DFT results

Formula, Symmetry, Case, measured, Theory, Theoretical electronic band gap [eV]
tetragonal SiS2, I-42d, -0.75% biaxial strain in the (001) plane, -, PBE+D3(BJ), 2.69
beta-tellurium trioxide, -, -, "band gap = 3.25 eV (VF3-type rhombohedral (phase I, beta-TeO3), powder)", r2SCAN meta-GGA, 1.96
sinoite (disilicon dinitride oxide), -, ε_biax = -3% in the (001) plane, -, HSE06@PBE, 7.10
TaSi2C3, #156, -1.5% [0001] uniaxial strain, -, GGA-PBEsol, 0.00
MoZrSe2Te2, #8, -, -, GGA-PBEsol, 0.00
WMoSSe3, P3m1, +2% uniaxial strain along [11-20], -, GFN1-xTB (tight binding), 0.72
NiFeZnO4, #74, -, -, r2SCAN meta-GGA, 0.00
SnRb4S4, #215, constrained to the Cs4SnS4 lattice, -, PBE0@PBE, 3.66